r²SCAN run on Ge3 Si1 (P3m1, No. 156) finished: calculated direct gap Eg,dir = 0.186 eV
LDA run on Li1 N3 Si2 (Cmc2₁, No. 36), Sb_Si, 1/12 substitution finished: net spin magnetic moment per cell = 1 μB, largest single-site spin moment (m_max) = 0.231 μB
HSEsol run on Ga2AlSb3 (Imm2), (100) surface, 4.4 Å film finished: ionization potential = 5.43 eV
r²SCAN run on Ga1 Lu1 O3 (001) (C2/m, No. 12), 11.9 Å thick layer finished: specific surface energy = 1.76 J/m²
GGA-PBE run on Ag2 Li1 (0001) (P3̄m1, No. 164), 6.8 Å thick layer finished: work function Φ = 4.18 eV
revPBE run on Bi1 Sb1 Se4 Sn1, atomically thin sheet (remark: doubtful) finished: electron affinity (EA) = 5.19 eV
GGA-PBE run on Al2 Ga1 In1 N4 (Pm, No. 6), Al_Ga⁰, 32 atoms/cell finished: average outward movement of the atoms coordinating the defect site = -0.057 Å, maximum atomic displacement in the host lattice = 0.060 Å
GGA-PBEsol run on Co1 Pt1 (C2/m, No. 12) finished: E_form = -0.05 eV atom⁻¹ [expt.: Co1 Pt1 (P4/mmm): formation enthalpy = -25 kJ/mol (thermochemical compilation)]
GGA-PBEsol run on Mn1 S2 (001) (Pa3̄, No. 205), 5.4 Å thick layer (remark: doubtful) finished: density of electronic states g(E) within roughly 0.2 eV on either side of the Fermi level = 0.247 states/eV per atom, spin polarisation of the electronic states near the Fermi level = -77.82 %
PBE+D3(BJ) run on SnPtTe4 (P2/m) finished: density of electronic states g(E) within roughly 0.4 eV on either side of the Fermi level = 0.401 states/eV per atom
HSEsol run on zinc-blende AlAs (F4̄3m, No. 216) finished: calculated direct gap Eg,dir = 2.536 eV [expt.: smallest direct gap = 3.03 eV (zincblende, 300 K, excitonic gap, photoluminescence)]
MACE-MPA-0 (machine-learned potential) run on Hf4ZrCN4 (R3m) finished: bulk modulus = 269 GPa
r²SCAN run on C1 W2 (Pbcn, No. 60) finished: density of electronic states g(E) within roughly 0.4 eV on either side of the Fermi level = 0.455 states/eV per atom
HSE06@PBE run on Ga4TeSeS2 (Cm), sheet, 2 layers (remark: doubtful) finished: ionization potential = 6.00 eV
LDA run on C15 Pt₂Y, v_Y⁰, 24-site supercell, μ_Y at the Y-rich limit finished: defect formation enthalpy ΔHf = 2.57 eV
HSE06@PBE run on BaSr2O3 (P-3m1), (10-10) surface, 6.4 Å film finished: electron affinity (EA) = 1.11 eV